Calculated properties

Task: estimate the PBE result for rhombohedral CsGeCl3 (under biaxial strain of -1.5% in the (0001) plane).
Answer: strain normal to the (0001) plane 1.759 %

Task: estimate the PBE result for ordered Mg0.25Zn0.75S (Pmm2) (biaxially strained by +3% in the (001) plane, cell otherwise fixed).
Answer: mean electron mass 0.18 electron masses

Task: estimate the revPBE result for copper scandium aluminum oxide (Cu2ScAlO4) (P-3m1).
Answer: computed band gap 1.69 eV

In the lab, unstrained NiSi (Pnma) shows a volume of 12.15 Å³/atom (diffraction).
Task: estimate the PET-MAD-S 1.6 (machine-learned potential) result for MnP-type NiSi (under biaxial strain of +1% in the (001) plane).
Answer: volume 12.0 Å³ per atom

Q: What does HSE06 give for OsSbSe (P21/c) (under biaxial strain of +2.4% in the (001) plane)?
A: The computed band gap is 1.70 eV.

Experimentally, Cr3Se4 (C2/m) has b = 3.607 Å (diffraction, on the paper's own axes). Experimentally, unstrained Cr3Se4 (monoclinic, NiAs-related, C2/m) has a density of 5.818 g/cm³ (X-ray density, X-ray diffraction).
Task: estimate the PBE result for monoclinic Cr3Se4 (-2% strain applied along the [010] axis).
Answer: lattice constant a 13.39 Å, lattice constant b 3.600 Å, lattice constant c 6.468 Å, density 5.647 g/cm³, mean distance to the nearest neighbour 2.539 Å and shortest distance from Se to its first shell of neighbours 2.494 Å

Task: estimate the LDA result for a sheet of Sb2Te3 (+2% uniaxial strain in its plane, at right angles to a shortest lattice vector).
Answer: transverse strain in the plane -0.302 %

As measured, unstrained CuCrO2 (R-3m) has a volume of 10.91 Å³/atom (diffraction).
Q: What does CHGNet 0.3.0 (machine-learned potential) give for copper chromium oxide (CuCrO2) (C2/m) (under biaxial strain of -0.5% in the (001) plane) (remark: doubtful)?
A: The volume is 11.4 Å³ per atom.

Task: estimate the HSE06@PBE result for ZnCdGe2O6 (R3) (lattice fixed to that of CdZnSn2O6).
Answer: computed band gap 2.37 eV

Q: What does PBE+D3(BJ) give for VPtS4 (P2/m) (on the lattice of TaPtS4)?
A: The density of states within about 0.2 eV of the Fermi level is 0.428 states/eV per atom, the spin polarisation near the Fermi level is 82.47 % and the largest spin moment on one atom is 1.025 μB.

Q: What does LDA give for SbFeO3 (R3m) (+4.5% strain along [1-100], no Poisson relaxation)?
A: The net moment is 0.51 μB per atom.

Q: What does rev-vdW-DF2 give for lithium germanide (Li7Ge2) (Cmmm)?
A: The density of states within about 0.4 eV of the Fermi level is 0.162 states/eV per atom.

Task: estimate the MACE-MPA-0 (machine-learned potential) result for niobium titanium vanadium silicide (Nb2TiVSi4) (Pmm2) (+1.2% strain applied along the [100] axis) (remark: doubtful: it relaxed to a cell whose proportions differ from the given one's by over 8%).
Answer: volume 15.0 Å³ per atom

Task: estimate the PBEsol result for HfSnO4 (Cmmm) (+3% biaxial strain in the (001) plane).
Answer: volume 12.8 Å³ per atom

Q: What does LDA give for ordered Sn0.125Si0.875 (Amm2) (under biaxial strain of +2% in the (001) plane) (remark: doubtful: the gap is so narrow that the bands may be crossed or inverted)?
A: The computed band gap is 0.11 eV.

Q: What does PBE give for a nanosheet of VSSe?
A: The work function is 5.18 eV.